Computed values

Formula & Space group & Case & Functional & Remark & Result & measured \\
\hline
CuNb2O6 & Pbcn & - & r²SCAN & - & formation energy -2.41 eV atom⁻¹ & - \\
β-dibarium titanate & - & - & r²SCAN & - & K_0 70 GPa & - \\
AlTi₆O₃ & P6₃/mmc & (10-11) surface plane & GGA-PBEsol & - & surface energy σ 2.11 J m⁻² & - \\
copper(I) perrhenate & P-43m & (211) surface plane & r²SCAN+U+rVV10 & - & surface energy σ 0.50 J m⁻² & - \\
MoGa₂ & Cmcm & - & r²SCAN & - & modulus of rigidity (G) 107 GPa; Young's modulus E 264 GPa & - \\
GaNbSi22O48 & P1 & - & r²SCAN+rVV10 & - & ρ 2.84 g/cc; energy above the convex hull of competing phases 29 meV atom⁻¹; E_coh 6.50 eV atom⁻¹ & - \\
Gd₁₂CuIn₃O₂₄ & R-3 & (2-1-13) surface plane & r²SCAN & may be polar & surface energy σ 1.26 J m⁻² & - \\
Ti₃HBr₅ & Cm & - & rev-vdW-DF2 & - & ρ 4.72 g/cc; energy above the convex hull of competing phases 132 meV atom⁻¹ & - \\
Cu₆Cd₅ZnAl₆S₁₈ & Cm & nonmagnetic calculation & r²SCANh & - & formation energy -0.94 eV atom⁻¹ & - \\
LaN₄ & I4₁/amd & - & r²SCAN+rVV10 & - & net spin moment 0.00 μ_B/atom & - \\
MgHgS₂ & R-3m & (01-12) surface plane & r²SCAN & - & ionization potential 6.04 eV & - \\
Gd₃Si₂O₆Cl₅ & C2/m & - & r²SCAN & - & ρ 4.16 g/cc; energy above the convex hull of competing phases 2 meV atom⁻¹; E_coh 5.86 eV atom⁻¹ & - \\
Cu₁₆Cd₈Sn₇MoTe₂₄Se₇F & Cm & - & r²SCAN+rVV10 & - & K_0 48 GPa & - \\
CoMn7O8 & F-43m & - & r²SCAN & - & K_0 124 GPa & - \\
diboron trioxide & I4/mcm & - & r²SCAN & - & V/N 10.9 Å³/atom & B2O3 (P3121): volume = 9.05 Å³/atom (diffraction) \\
SrSc₂Te₄ & Pnma & - & HSE & - & calculated smallest direct band-gap energy E_g,dir 1.08 eV; calculated band gap with SOC 0.84 eV & - \\
YbSbSe3 & P21/c & (001) surface & r²SCAN+D4 & perhaps lowered by a distortion & surface energy σ 0.48 J m⁻² & - \\
CoNiGe2 & Pmn21 & - & r²SCAN & - & ρ 8.36 g/cc; energy above the convex hull of competing phases 6 meV atom⁻¹; E_coh 4.46 eV atom⁻¹; density of states at the Fermi level 0.25 per eV per atom & - \\
Y₂Zr₁₁C₁₂ & P-3 & - & r²SCAN & the magnetic order is undecided & net spin moment 0.01 μ_B/atom & - \\
GdCuHg₂Cd₁₂S₁₆ & I-42m & - & HSE & - & calculated band gap E_g 1.45 eV & - \\
Ba₃V₂O₇ & I4/mmm & - & r²SCAN+U & - & K_0 116 GPa & - \\
Cs₃Al₂H₃F₆ & P6₃/m & (10-10) surface plane & r²SCAN+rVV10 & - & semilocal IP 4.80 eV; electron affinity χ from a semilocal functional 0.49 eV & - \\
K₂Pb₂O₃ & I2₁3 & - & r²SCAN+rVV10 & - & K_0 28 GPa & - \\
ScAlO3 & P63cm & (21-30) surface & r²SCAN & - & surface energy σ 1.42 J m⁻² & - \\
Sc₃HfHgB₇ & P-3 & - & r²SCAN & - & ρ 7.14 g/cc; energy above the convex hull of competing phases 21 meV atom⁻¹; E_coh 6.05 eV atom⁻¹; density of states at the Fermi level 0.30 per eV per atom & - \\
La₅Si₃O₁₃ & P6₃/m & (10-10) surface plane & r²SCAN & - & ionization potential 4.09 eV & - \\
HgIn₂TiS₆ & I4₁/amd & - & HSE & - & calculated band gap E_g 1.12 eV & - \\
UFe₂SiC & Cmcm & - & HSE & - & calculated band gap E_g 0.00 eV & - \\
BaCu₉Ge₄ & I4/mcm & (001) surface plane & RPBE & - & ΔE_H (RPBE) -0.12 eV; ΔE_OH* (RPBE) -0.48 eV; H adsorption energy minus OH adsorption energy (RPBE) 0.36 eV & - \\
Ba₂BiInS₅ & Pnma & (210) surface plane & r²SCAN+rVV10 & - & surface energy σ 0.45 J m⁻² & - \\
Ca2TbAu2As2 & R-3m & (0001) surface & r²SCAN & - & vacuum work function 5.31 eV & - \\
Ni₉Cu₃O & P-31m & - & r²SCAN & - & K_0 193 GPa & - \\